Calculated properties

Within LDA, B2 AlRu [Pm-3m, cubic] (-3% strain along the [111] axis, no transverse cell relaxation) is found to have a lowest q = 0 optical phonon frequency ν<sub>opt</sub> (minus sign if imaginary) of 325.1 cm⁻¹.
Within PBE+U, orthorhombic Eu-Fe-Pt-Ga compound EuFe<sub>2</sub>Pt<sub>4</sub>Ga<sub>6</sub> [Immm, orthorhombic] is found to have a net magnetic moment μ of 0.00 μB/atom.
Within PBEsol, monoclinic gallium aluminum sulfide GaAlS<sub>3</sub> [Cm, monoclinic] (remark: doubtful) is found to have a m<sub>h</sub>* (harmonic average over directions) of 1.053 m₀.
cubic K<sub>2</sub>SbNbO<sub>6</sub> [Fm-3m, cubic] was studied in PBE, where its polycrystalline longitudinal sound velocity equals 7.944 km/s, its transverse elastic wave velocity in the polycrystal equals 4.773 km/s and its Debye temperature (elastic) equals 668.7 K.
Within PBEsol, tetragonal K<sub>3</sub>Re<sub>2</sub>OBr<sub>10</sub> [I4/mmm, tetragonal] (uniaxial strain ∥ [001]: -1%) is found to have a unit cell dimension a of 7.410 angstrom, a c lattice constant of 17.50 angstrom, a density of 4.509 g/cm3, a mean distance to the closest neighbouring atom of 2.565 angstrom, a minimum distance from O to its nearest neighbors of 1.834 angstrom and a distance from O to its farthest first-shell neighbor of 1.834 angstrom.
Within PBE, rhombohedral Mg-Cr-Pt-Cd compound Mg<sub>3</sub>Cr<sub>6</sub>Pt<sub>5</sub>Cd [R3m, rhombohedral] is found to have a net magnetic moment μ of 0.03 μB/atom.
trigonal magnesium zinc oxide MgZn<sub>5</sub>O<sub>6</sub> [P3m1, trigonal] ((0001)-plane biaxial strain: +2%) was studied in PBE+D3 (remark: doubtful: the differences between the cells may be largely numerical noise or rounding), where its m<sub>e</sub>* equals 0.20 m₀.
Within r2SCAN, orthorhombic lead indium oxide PbIn<sub>2</sub>O<sub>4</sub> [Ama2, orthorhombic] (under +1.5% shear between [001] and [010]) is found to have an energy difference ΔE with respect to the unstrained lattice of 0.150 meV/atom and a tangential stress of 0.162 GPa.
Within SevenNet-l3i5 (machine-learned potential), orthorhombic hafnium zirconium vanadium silicide HfZrV<sub>2</sub>Si<sub>4</sub> [Pmm2, orthorhombic] (under an applied pressure of 5 GPa) (remark: doubtful: it relaxed to a cell whose proportions differ from the given one's by over 8%) is found to have a cell volume per atom of 15.2 A^3/atom.
Within SCAN, thortveitite-type Sc<sub>2</sub>Si<sub>2</sub>O<sub>7</sub> is found to have a m<sub>e</sub>* of 1.94 m₀.
Within PBE+D3(BJ), rhombohedral ordered GaTe<sub>0.5</sub>Se<sub>0.5</sub> [R3m, rhombohedral] (uniaxial strain ∥ [1-100]: +1.5%) is found to have a theoretical minimum direct band gap of 0.263 eV. Experimentally, GaTe0.5Se0.5 (alloy, monoclinic, C2/m) has a band gap of 1.8 eV (nanostructure, photoluminescence).
BaSrSbCl [P4/mmm] was studied in PET-OMat-S (machine-learned potential), where its cell volume per atom equals 37.8 A^3/atom.
rhombohedral GeC [R-3m, rhombohedral] (cell parameters taken from SiC) was studied in PBE, where its lowest q = 0 optical phonon frequency ν<sub>opt</sub> (minus sign if imaginary) equals 126.2 cm⁻¹.
Within MACE-MPA-0 (machine-learned potential), tetragonal scandium zirconium tantalum oxide ScZr<sub>2</sub>TaO<sub>8</sub> [I-4, tetragonal] is found to have a cell volume per atom of 11.5 A^3/atom.
monoclinic strontium hafnium tin oxide Sr<sub>2</sub>HfSnO<sub>6</sub> [C2/m, monoclinic] (under an applied pressure of 3 GPa) was studied in PBE (remark: doubtful), where its m<sub>h</sub>* (harmonic average over directions) equals 2.117 m₀.
Within LDA, rock-salt LiCl is found to have a m<sub>e</sub>* of 0.42 m₀.
Within PBEsol, double perovskite Ba<sub>2</sub>MgWO<sub>6</sub> is found to have a unit cell dimension a of 8.072 angstrom, a density of 7.311 g/cm3, a mean distance to the closest neighbouring atom of 2.135 angstrom, a minimum distance from W to its nearest neighbors of 1.934 angstrom and a distance from W to its farthest first-shell neighbor of 1.934 angstrom. As measured, it has a = 8.098 Å.
trigonal In<sub>3</sub>GaSe<sub>2</sub>S<sub>2</sub> [P3m1, trigonal] ((0001) biaxial strain, ε<sub>∥</sub> = -4.5%, ε<sub>⊥</sub> = 0) was studied in HSE06@PBE, where its theoretical minimum direct band gap equals 1.971 eV.
Within LDA, BaTiO3 [Amm2] (-1% biaxial strain in the (001) plane) is found to have a theoretical minimum direct band gap of 2.792 eV. Experiment gives unstrained BaTiO3 (P4mm) a smallest direct gap of 3.05 eV (298 K, optical absorption).
tetragonal Fe-Pt-Ni compound Fe<sub>6</sub>PtNi [P4/mmm, tetragonal] ((110) biaxial strain, ε<sub>∥</sub> = -2.25%, ε<sub>⊥</sub> = 0) was studied in PBEsol, where its mean distance to the closest neighbouring atom equals 2.429 angstrom, its minimum distance from Ni to its nearest neighbors equals 2.404 angstrom and its distance from Ni to its farthest first-shell neighbor equals 2.404 angstrom.
cubic Li-Cd-Pb compound Li<sub>2</sub>CdPb [Fm-3m, cubic] was studied in PBEsol, where its density equals 7.245 g/cm3, its mean distance to the closest neighbouring atom equals 2.917 angstrom, its unit cell dimension a equals 6.737 angstrom and its average distance from the Cd site to its 8 nearest neighbors equals 2.917 angstrom. As measured, it has a = 6.69 Å (diffraction).
Within PBEsol, orthorhombic hafnium molybdenum silicide HfMoSi [Pnma, orthorhombic] ((001)-plane biaxial strain: +3%) is found to have a distance from Si to its farthest first-shell neighbor of 2.865 angstrom and a strain perpendicular to the (001) plane of -1.842 %.
Within PBEsol, a freestanding sheet of vanadium selenide VSe<sub>2</sub> (biaxial strain ε<sub>∥</sub> = +0.8%) (remark: not the ground state) is found to have a spin polarization near the Fermi level of -10.25 %, an energy difference ΔE with respect to the unstrained lattice of 1.261 meV/atom and a mean in-plane stress (σ<sub>xx</sub> + σ<sub>yy</sub>)/2 (negative in compression) of 0.750 N/m.
monoclinic magnesium cadmium zinc selenide MgCd<sub>2</sub>ZnSe<sub>4</sub> [Pm, monoclinic] was studied in MACE-MPA-0 (machine-learned potential), where its lowest q = 0 optical phonon frequency ν<sub>opt</sub> (minus sign if imaginary) equals 32.05 cm⁻¹.
trigonal In<sub>3</sub>Ga<sub>3</sub>P<sub>5</sub>As [P3m1, trigonal] was studied in PBEsol (remark: doubtful: it includes the strain energy of another functional's geometry), where its ΔE<sub>f</sub> equals -0.25 eV atom⁻¹.
Within LDA, scrutinyite (PbO<sub>2</sub>) ((100)-plane biaxial strain: +2%) (remark: doubtful: it relaxed to a cell whose proportions differ from the given one's by over 8%; without LO-TO splitting) is found to have a highest phonon wavenumber at q = 0 (without LO–TO splitting) of 590 cm⁻¹. In experiments on unstrained PbO2 (P42/mnm), the highest zone-centre phonon is 653 cm⁻¹ (Raman).
Within AM05, orthorhombic vanadium tantalum molybdenum silicide V<sub>2</sub>TaMoSi<sub>4</sub> [Pmm2, orthorhombic] (remark: doubtful: it includes the strain energy of another functional's geometry) is found to have a ΔE<sub>f</sub> of -0.39 eV atom⁻¹.
27R-SiC [R3m, rhombohedral] ((0001)-plane biaxial strain: -1%) was studied in GFN1-xTB (tight binding), where its m<sub>h</sub>* (harmonic average over directions) equals 1.089 m₀. Experimentally, unstrained SiC (alpha, wurtzite, P63mc) has a hole mass of 1 m_e (300 K).
rhombohedral manganese iridium mercury germanide Mn<sub>2</sub>Ir<sub>4</sub>HgGe [R-3m, rhombohedral] was studied in SevenNet-l3i5 (machine-learned potential), where its bulk modulus B<sub>0</sub> equals 145 GPa.
Within PBE, a two-dimensional crystal of ordered GeS₀.₂₅Se₀.₂₅Te₀.₅ (biaxially strained in plane by +2%) (remark: doubtful) is found to have an E<sub>vac</sub> − E<sub>CBM</sub> of 3.94 eV.
tetragonal Pb<sub>3</sub>Se<sub>2</sub>Te [I4/mmm, tetragonal] was studied in PET-OMat-S (machine-learned potential), where its lowest q = 0 optical phonon frequency ν<sub>opt</sub> (minus sign if imaginary) equals -31.42 cm⁻¹.
Au [Im-3m] was studied in rSCAN, where its mean magnitude of the group velocity on the Fermi surface equals 14.68 10⁵ m/s.